First-principles data

When the (001) C2OTi6 surface [P4_2/mnm, no. 136] (4.6 Å film) is calculated with DFT-PBEsol, the N(E) within ~0.2 eV of E_F is 1.061 states/eV per atom. We ran DFT-HSE06 on the (010) O4PdPtRb2 surface [Amm2, no. 38] (4.9 Å film) (remark: doubtful: it includes the strain energy of another functional's geometry) and found that its surface formation energy is 0.1 J m⁻². We ran vdW-DF2 on the (110) Mn2NbV surface [P4/mmm, no. 123] (4.1 Å film) (remark: doubtful) and found that its vacuum work function is 4.6 eV. When a Ge dopant on a C site (GeC) (next to 6 Zr) in Al2C2HfZr3 [P3m1, no. 156] (1 in 8) is calculated with DFT-PBEsol, the N(E) within ~0.4 eV of E_F is 0.423 states/eV per atom. When the (10-10) Au3Cu2Zn3 surface [P-62m, no. 189] (18.1 Å film) is calculated with r²SCAN+SOC (remark: doubtful: it includes the strain energy of another functional's geometry), the surface formation energy is 1.1 J m⁻². When O3RbU [Pm-3m, no. 221] is calculated with DFT-PBEsol, the maximum spin magnetic moment on a single atom is 0.851 μ_B. In the lab, it shows an ordered moment of 0.2 μB (for U, low-temperature neutron powder diffraction). When a neutral Pt vacancy in Pt4Ag5 [I4/mmm] (27-atom cell) is calculated with DFT-r2SCAN, the N(E) within ~0.4 eV of E_F is 0.574 states/eV per atom. We ran DFT-PBEsol on the (110) surface of HfAgCuIn [F-43m] (13.8 Å film) (remark: doubtful: the cells may differ in a second way, such as a distortion that only some of them made, so their differences needn't come from the stated change) and found that its vacuum work function is 4.4 eV. We ran DFT-r2SCAN on a neutral Pd antisite on the Au site (PdAu) in Ag5Au2Pd [Pbam, no. 55] (32-atom cell, from the pure elements) and found that its defect formation energy is 0.0 eV. When a Br dopant on an I site (BrI) in Cu2HgI4 [P-42m, no. 111] (1 in 16) is calculated with B3PW91 (remark: doubtful), the theoretical largest energy gap near the Fermi level is 1.714 eV. In the lab, Cu2HgI4 (I-42m) shows a band gap of 1.96 eV (film, optical measurement). We ran DFT-r2SCAN on the (100) In2Pd2Zn surface [P4/mbm, no. 127] (3.4 Å film) and found that its N(E) within ~0.2 eV of E_F is 0.541 states/eV per atom. When a neutral O vacancy (site 4 of 4) in CdSn3O4 [P21/m] (32-atom cell, from the pure elements) is calculated with DFT-r2SCAN (remark: doubtful: it includes the strain energy of another functional's geometry), the defect formation energy is 4.1 eV.